Q: What does r2SCAN+D4 give for epsilon-InSe [P-6m2]?
A: The mean atomic volume is 29.8 Å³ per atom.

Task: estimate the LDA result for ZrNiCuSi2 [I-4m2] ([100] axis strained uniaxially by +2.4%).
Answer: mean atomic volume 13.5 Å³ per atom

Q: What does HSE12+SOC give for YRu2GeSi [I4mm]?
A: The mean atomic volume is 16.9 Å³ per atom.

Task: estimate the PBEsol result for Au2TiSe3 [Imm2].
Answer: mean atomic volume 23.3 Å³ per atom

Q: What does PBEsol give for TiWV2Ge2 [P4mm]?
A: The mean atomic volume is 14.4 Å³ per atom.

Q: What does optB86b-vdW give for AgCu [P4/nmm]?
A: The mean atomic volume is 14.4 Å³ per atom.

Q: What does r2SCAN+D4 give for Bi2Se2IBr [Pm]?
A: The mean atomic volume is 34.3 Å³ per atom.

Task: estimate the HSE06 result for ordered Zn0.25Hg0.75Te [Amm2].
Answer: mean atomic volume 33.5 Å³ per atom

Q: What does PBEsol give for ordered Al0.8Ga0.2N [R-3m]?
A: The mean atomic volume is 8.5 Å³ per atom.

Q: What does PET-OMat-S (machine-learned potential) give for Pb4GeTe5 [Immm]?
A: The mean atomic volume is 33.8 Å³ per atom.

Q: What does PBEsol give for ordered In0.5Al0.5P0.5Sb0.5 [Pmm2] (pressure: 0.5 GPa)?
A: The mean atomic volume is 26.8 Å³ per atom.

Q: What does SevenNet-l3i5 (machine-learned potential) give for Rh4Sn3Pb5 [P-43m] ([110] axis strained uniaxially by +2.4%)?
A: The mean atomic volume is 24.1 Å³ per atom.

Q: What does PBEsol give for kotulskite (palladium monotelluride) [P6_3/mmc] ((0001) biaxial strain, ε = +0.5%)?
A: The mean atomic volume is 21.1 Å³ per atom.
Measurements on unstrained PdTe (P63/mmc) find a volume of 21.17 Å³/atom (diffraction).

Task: estimate the r²SCAN result for VIr2Rh [P4/mmm] ((110) biaxial strain, ε = -1%).
Answer: mean atomic volume 13.5 Å³ per atom

Task: estimate the r2SCAN+rVV10 result for Pb6HgSe7 [I4/mmm].
Answer: mean atomic volume 28.2 Å³ per atom

Task: estimate the r²SCAN result for ZrMoCN [P-6].
Answer: mean atomic volume 12.2 Å³ per atom

Task: estimate the PBEsol result for Li2GeMoN4 [I-4] (+2% biaxial strain in the (001) plane).
Answer: mean atomic volume 12.0 Å³ per atom

Task: estimate the PET-OMAD-S (machine-learned potential) result for InBNP [P3m1] (at 5 GPa).
Answer: mean atomic volume 13.3 Å³ per atom

Task: estimate the PBEsol result for OsCuAl [P4/nmm].
Answer: mean atomic volume 13.0 Å³ per atom

Q: What does r²SCAN give for ordered Ta0.5Nb0.5SiC2 [P3m1]?
A: The mean atomic volume is 12.3 Å³ per atom.

Q: What does r2SCAN+D3(BJ)-ATM give for bcc barium metal ((001) biaxial strain, ε = +1.5%)?
A: The mean atomic volume is 64.4 Å³ per atom.
Experimentally, unstrained Ba (Im-3m) has a volume of 62.50 Å³/atom (5 K, diffraction).

Q: What does PBEsol give for TiNbMo2 [Fm-3m]?
A: The mean atomic volume is 15.8 Å³ per atom.

Q: What does MS-PBEl give for Ta4SiC [P2/m]?
A: The mean atomic volume is 15.8 Å³ per atom.

Task: estimate the PBEsol result for β-tungsten diphosphide ((001) biaxial strain, ε = +1%).
Answer: mean atomic volume 14.7 Å³ per atom
In experiments on unstrained WP2 (Cmc21), the volume is 14.64 Å³/atom (diffraction).